{"formula": "Sb2S3", "sg": "R-3m", "case": "two-dimensional (2D) nanosheet, layer count 2", "xc": "PBE+D3(BJ)", "cleaving energy [J/m2]": 0.35}
{"formula": "Pb2ZrTiO6", "sg": "Pmm2", "xc": "DFT (PBE)", "computed band gap [eV]": 2.36}
{"formula": "Cd3Se2S", "sg": "Cc", "xc": "Stillinger-Weber (force field)", "volume per atom [Å³/atom]": 26.7}
{"formula": "(110)-oriented bcc Fe surface", "case": "3.9 Å thick film", "observed": "work function 5.12 eV ((110) face)", "xc": "DFT (LDA)", "work function [eV]": 5.20}
{"formula": "4H-SnS2", "sg": "P63mc", "case": "As dopant on a S site (site 1 of 2), doped with 6.25% arsenic", "xc": "PBE+D3(BJ)", "unit cell dimension a [Å]": 3.659, "unit-cell edge length c [Å]": 11.70, "average distance from the impurity site to the 3 nearest atoms [Å]": 2.734, "per-atom volume change ΔV/V0 [%]": 0.498}
{"formula": "(11-20)-oriented MgCd2Te3 surface", "sg": "P3m1", "case": "9.3 Å thick film", "xc": "RPBE", "EA [eV]": 3.61}
{"formula": "Ga2Al2PAs3", "sg": "Amm2", "xc": "GFN1-xTB (tight binding)", "G_VRH [GPa]": 30.92, "polycrystalline Young's modulus (Hill) [GPa]": 79.80}
{"formula": "(010)-oriented PdNiTe4 surface", "sg": "C2/m", "case": "6.0 Å thick film", "xc": "SevenNet-l3i5 (machine-learned potential)", "specific surface energy [J/m2]": 0.38}